First-principles data

Formula; Space group; System; Method; Remark; Calculated band gap [eV]; experiment
rhombohedral AsSbSTe2; R3m; at 2 GPa; HSE06@PBE; doubtful: the step to a band edge, which was taken from another method's bands, may not hold here; 0.24; -
4H-tin(IV) sulfide; -; -; HSE06@PBE; -; 1.88; band gap = 2.22 eV (4-layer polytype, optical absorption)
trigonal Hg3Se2Te; P-3m1; -; HSE06 hybrid DFT; -; 0.00; -
Sn3GeO8; Immm; -; WC; -; 0.29; -
MgZnW2O8; P2; +2.4% uniaxial strain along [001], other dimensions held; GGA-PBE; -; 3.07; -
GaP (gallium(III) phosphide); -; +2% biaxial strain in the (110) plane; GW (G0W0 from PBE); -; 1.90; unstrained GaP (F-43m): band gap = 2.26 eV (300 K)
orthorhombic ScHS2; Cmc2_1; +1.5% biaxial strain in the (010) plane; DFT-LDA; -; 1.03; -
trigonal Ca2NH (calcium nitride hydride); P-3m1; +4.5% shear strain between [11-20] and [1-100]; WC; -; 1.49; -
cubic perovskite PZO; -; -; HSE06@PBE; -; 3.50; -
HfZrO4; Pc; -1.5% biaxial strain in the (001) plane; HSE06 hybrid DFT; -; 5.76; -
AlSb (aluminum antimonide); -; -; PBEsol0; -; 2.29; band gap = 1.65 eV (indirect)
In2GaP2As; Imm2; +1.5% biaxial strain in the (001) plane; GW (G0W0 from PBE); -; 0.66; -
orthorhombic InGaN2; Pmn2_1; +2% uniaxial strain along [010]; GGA-PBE; -; 0.23; In0.5Ga0.5N (alloy, wurtzite, P63mc): band gap = 1.75 eV (film, 295 K, optical absorption)
orthorhombic PdSeS; Pca2_1; +1.5% biaxial strain in the (010) plane; rev-vdW-DF2; -; 0.00; unstrained PdSeS (alloy, Pbca): band gap = 0.65 eV
rhombohedral CoPt2NiSi2; R3m; at 10 GPa; GGA-PBEsol; -; 0.00; -
Tl3VSe4; I-43m; -4.5% biaxial strain in the (001) plane, other dimensions held; DFT-LDA; -; 1.09; -
rhombohedral Ga2PI; R3m; -; LDA (VWN); -; 0.44; -
hexagonal WSeTe; P6_3mc; -0.75% biaxial strain in the (0001) plane; HSE06@PBE; -; 1.07; -
rhombohedral Cs2NaCoF6; R-3m; -; PBE0; -; 4.67; -
monoclinic La3LuO6; Pm; -; TPSS; -; 3.90; -
SnSi5C2; Cm; -3% biaxial strain in the (001) plane; GFN1-xTB (tight binding); -; 0.00; -
trigonal W4Se7Te; P3m1; +3% biaxial strain in the (0001) plane; HSE06@PBE; -; 0.89; -
cubic Cu2O (copper(I) oxide); Pn-3m; -; MS2; -; 0.69; band gap = 2.17 eV (cuprite, single crystal, 1.2 K, optical absorption)
Mn3NiF8; P-42m; -; GGA-PBEsol; doubtful: the gap is so narrow that the bands may be crossed or inverted; 0.12; -